Cu₃In₂AlO₆ [P3̄m1], -1% biaxial strain in the (10-10) plane
functional: PBEsol
me*: 0.56 m0

Co2NiSi6 [P-3m1]
functional: PBE
density of states within about 0.2 eV of the Fermi energy: 0.220 states/eV per atom

wurtzite GaP [P6₃mc], +0.5% uniaxial strain along [11-20]
functional: PBEsol
remark: doubtful
mean electronic dielectric constant ε∞: 10.38
long-wavelength refractive index n∞ averaged over polarisation directions: 3.223
experimental value: unstrained GaP (cubic, F-43m): electronic permittivity 9.11; unstrained GaP (zincblende, F-43m): refractive index 3.36 (300 K)

PbMg₂SeTe₂ [Imm2], +2% uniaxial strain along [010]
functional: r2SCAN
a: 4.498 Å
unit-cell edge length b: 4.810 Å
c-axis length: 19.67 Å
theoretical density: 4.603 g/cc
average distance from each atom to its closest neighbor: 2.762 Å
shortest Te–neighbor distance in the first coordination shell: 2.777 Å

Zn₂SSe [R3̄m]
functional: LDA
remark: without LO-TO splitting
highest phonon wavenumber at q = 0 (without LO–TO splitting): 244 1/cm

Cd₂Sn₃O₈ [C2/m]
functional: PBEsol
ΔEf: -1.55 eV atom⁻¹

TiSiC₂ [P6₃mc], -2% biaxial strain in the (0001) plane
functional: PET-MAD-S 1.6 (machine-learned potential)
remark: without LO-TO splitting
highest phonon wavenumber at q = 0 (without LO–TO splitting): 844 1/cm

TiMn₂ [P6₃/mmc], -1% biaxial strain in the (0001) plane
functional: LDA
density of states within about 0.4 eV of the Fermi energy: 1.236 states/eV per atom
ΔE vs. the undeformed cell: 2.519 meV atom⁻¹
average in-plane stress (tensile positive): -3.841 GPa

cubic SrTiO3 [Pm-3m]
functional: PBEsol
atomic volume: 11.9 Å³/atom
experimental value: volume 11.91 Å³/atom (diffraction)

SrNi₂Ge₂ [I4/mmm], at 3 GPa
functional: PBEsol
density of states within about 0.2 eV of the Fermi energy: 0.650 states/eV per atom

TiWO₅ [Amm2], -3.6% biaxial strain in the (001) plane, other dimensions held
functional: PBEsol
theoretical Eg: 0.00 eV

CdGa₂Se₄ [I4̄], on the lattice of CdGa2S4
functional: MACE-MPA-0 (machine-learned potential)
elastic stiffness constant C44: 34.05 GPa
ν (Hill average): 0.364
isotropic aggregate VP: 3.917 km s⁻¹
vt (polycrystal): 1.812 km s⁻¹
elastic Debye temperature θD: 211.8 K